Computed values

Calculations on skippenite (Bi2Se2Te) with DFT-LDA yield a cell volume per atom of 29.0 Å³/atom. In experiments on it, the volume is 29.43 Å³/atom (diffraction).
With PET-OMAD-S (machine-learned potential), we obtain for Al3PtRhRu (space group No. 38) (biaxially strained by +3% in the (001) plane) a cell volume per atom of 13.9 Å³/atom.
With r2SCAN meta-GGA, we obtain for Si2Sn (space group No. 74) a cell volume per atom of 24.3 Å³/atom.
With PBEsol+D3(BJ), we obtain for Tl2GeS (space group I-42d) a cell volume per atom of 28.8 Å³/atom.
With HSE06 hybrid DFT, we obtain for GaIr2SiSr2 (space group No. 99) a cell volume per atom of 23.3 Å³/atom.
With r2SCAN meta-GGA, we obtain for NbTa2W5 (space group No. 25) a cell volume per atom of 16.9 Å³/atom.
Calculations on F2NbO8TaZr2 (space group No. 3) (biaxially strained by +2.25% in the (001) plane) with PET-OMAD-S (machine-learned potential) yield a cell volume per atom of 13.5 Å³/atom.
Calculations on β-BMo (space group No. 63) (biaxially strained by +1.6% in the (001) plane) with HSE06 hybrid DFT yield a cell volume per atom of 10.4 Å³/atom. Experiment gives unstrained BMo (I41/amd) a volume of 10.23 Å³/atom (diffraction).